DFT results

compound & space group & system & theory & remark & calculated energy band gap [eV] & measured \\
\hline
tantalum niobium silicide TaNb$_{2}$Si$_{6}$ & I2$_{1}$2$_{1}$2$_{1}$ & I212121 site ordering, fraction of unlike pairs = 67% & HSE06 hybrid DFT & - & 0.00 & - \\
magnesium copper hafnium oxide MgCuHfO$_{4}$ & Imma & - & HSE06 hybrid DFT & doubtful & 2.47 & - \\
V-Fe compound VFe & Imma & - & DFT (PBEsol) & - & 0.00 & - \\
Zr3W2 & I4/mmm & -0.8% uniaxial strain along [001] & HSE03 & - & 0.00 & - \\
Mg7S5Se2 & R-3m & -2.4% biaxial strain in the (0001) plane & HSE06 hybrid DFT & - & 2.74 & - \\
Ni6SiGe & I4/mmm & - & DFT (PBEsol) & - & 0.00 & - \\
wurtzite LiBr & - & at a pressure of 1.5 GPa & HSE06@PBE & - & 6.23 & LiBr (rock salt, Fm-3m) at ambient pressure: band gap 7.6 eV (mostly low-temperature values) \\
Ga$_{4}$P$_{2}$AsSb & P3m1 & +3% biaxial strain in (0001), no Poisson relaxation & r2SCAN meta-GGA & - & 0.00 & - \\
BaSbH & P1 & (010) in-plane biaxial strain of -1.5% & HSE06 hybrid DFT & - & 0.95 & - \\
C$_{6}$F$_{8}$O$_{4}$ & P-1 & at a pressure of 1.5 GPa & TPSSh & - & 3.94 & - \\
rubidium beryllium arsenide RbBeAs & P6$_{3}$/mmc & - & HSE06 hybrid DFT & - & 1.46 & - \\
TaRu & Imma & - & BEEF-vdW & - & 0.00 & - \\
Fe4Co & C2/m & - & PBEsol+DMFT & - & 0.00 & - \\
ZnAl4Sb4S & R3m & - & HSE06 hybrid DFT & - & 1.08 & - \\
scandium molybdenum oxide Sc$_{2}$MoO$_{6}$ & I-42m & - & B3PW91 & - & 4.81 & - \\
epsilon-TaN & P-62m & ε_[1-100] = +3%, uniaxial & r2SCAN meta-GGA & - & 0.00 & unstrained TaN (ε, hexagonal, P-62m): band gap 0 eV (a metal, no gap) \\
LaPd2Al2 & P4/nmm & +0.5% biaxial strain in the (001) plane & HSE06 hybrid DFT & - & 0.00 & - \\
CClN & I4mm & - & HSE06+D3 & - & 7.12 & - \\
lithium iron boride LiFe$_{2}$B$_{2}$ & I4/mmm & in the MgFe$_{2}$B$_{2}$ lattice & DFT (PBEsol) & - & 0.00 & - \\
beryllium zinc selenide BeZn$_{4}$Se$_{5}$ & I-4 & in the BeCd$_{4}$Se$_{5}$ lattice & DD-r²SCANH & - & 2.18 & - \\
MnSe2 & P-3m1 & - & PBEsol+DMFT & - & 0.00 & - \\
magnesium lead zinc telluride Mg$_{2}$PbZnTe$_{4}$ & Cm & - & DFT-LDA & - & 1.02 & - \\
Hf-Pt compound Hf$_{5}$Pt$_{3}$ & P-4m2 & - & DFT (PBEsol) & - & 0.00 & - \\
PSF3 & Pmn21 & at 8 GPa & r²SCAN+D3(BJ) & - & 5.28 & - \\
strontium indium oxide SrIn$_{2}$O$_{4}$ & C2/m & in the SrBi$_{2}$O$_{4}$ lattice & rev-vdW-DF2 & - & 0.54 & unstrained SrIn2O4 (tunnel structure, Pnma): band gap 3.6 eV \\
rubidium silver bismuth bromide Rb$_{2}$AgBiBr$_{6}$ & Fm-3m & ε_[111] = +2%, uniaxial & DFT (PBEsol) & - & 1.05 & - \\
chalcopyrite AgAlSe2 & I-42d & -1% uniaxial strain along [001] & HSE06 hybrid DFT & - & 2.33 & unstrained AgAlSe2 (I-42d): band gap 2.55 eV \\
WTiSi$_{3}$C$_{5}$ & P3m1 & - & HSE06 hybrid DFT & - & 0.00 & - \\
GaAl$_{3}$B$_{2}$N$_{6}$ & P3m1 & at a pressure of 5 GPa & DFT (PBEsol) & - & 3.65 & - \\
silver copper sulfide Ag$_{3}$CuS$_{2}$ & I4$_{1}$/a & - & HSE06 hybrid DFT & - & 2.01 & Ag3CuS2 (jalpaite, I41/amd): band gap 1.05 eV (298 K, direct) \\
Zr2PbP & P63/mmc & -1.5% biaxial strain in the (10-10) plane, other dimensions held & vdW-DF3-opt2 & - & 0.00 & - \\
Cu2Se3 & Immm & - & r²SCAN+SOC & - & 0.00 & - \\